First-principles data

Calculations on monoclinic potassium chlorate with vdW-DF2 yield a cell volume per atom of 18 A^3/atom. In the lab, KClO3 (P21/m) shows a volume of 17.05 Å³/atom (diffraction).
Calculations on Cr2(SO4)3 (space group R-3) with LDA yield a m_spin(Cr) of 2.27 Bohr magnetons.